Simulation summary

Formula; Symmetry; System; experiment; Method; Result
Al3P2As; Cm; -; -; GFN1-xTB (tight binding); "G_Hill 34.57 GPa; Hill-averaged Young's modulus 88.85 GPa; highest Gamma-point phonon wavenumber of the calculated cell 406.2 cm⁻¹; VRH Poisson's ratio 0.285; Vickers hardness HV from an empirical formula 5.220 GPa; longitudinal sound speed in the polycrystalline material 6.395 km s⁻¹"
L12 Pd3Fe; -; -; a = 3.851 Å (cP4, L1_2 type); PBE; "a-axis length 3.888 Å; D_calc 10.60 g/cm^3; nearest-neighbor distance averaged over all atoms 2.749 Å; minimum nearest-neighbour distance 2.749 Å"
In2Ga2As3P; Fmm2; -; -; PBEsol; "D_calc 5.266 g/cm^3; nearest-neighbor distance averaged over all atoms 2.459 Å; a-axis length 8.195 Å; b 8.222 Å; c-axis length 11.70 Å; mean separation ⟨d⟩ between arsenic and its 4 closest neighbors 2.541 Å"
InGaAl2O6; R3; -; -; HSE06@PBE; "computed widest gap in the density of states around EF 4.947 eV; computed gap between the highest occupied and lowest unoccupied levels 4.947 eV"
NiFe; C2/m; -; NiFe (P4/mmm): volume = 11.49 Å³/atom (diffraction); PBEsol; cell volume per atom 10.8 A^3/atom
TiIrO4; Cmmm; nitrogen-for-oxygen substitution (next to 1 Ir and 2 Ti), site fraction 1/16; -; MACE-MPA-0 (machine-learned potential); substitutional energy 3.38 eV
SrCdSbF; P4/nmm; -; -; PBE+D3(BJ); computed lowest direct band-gap energy E_dir 0.755 eV
BiSbI6; R3; 2D sheet, 2 monolayers; -; PBE+D3(BJ); CBM effective mass 0.35 m_e
ordered ZnS0.5Te0.5; R3m; -; -; PET-MAD-S 1.6 (machine-learned potential); ΔEf -0.73 eV per atom
rutile MgF2; -; -; formation enthalpy = -263.5 kcal/mol (single crystal, 298 K); PBE; ΔEf -3.55 eV per atom
RhIrO4(100) surface; Cmmm; 12.8 Å slab; -; PBE; electronic density of states near the Fermi level (within about 0.2 eV) 0.707 states/eV per atom
CaBi2; Cmcm; -; -; PBEsol; ΔEf -0.59 eV per atom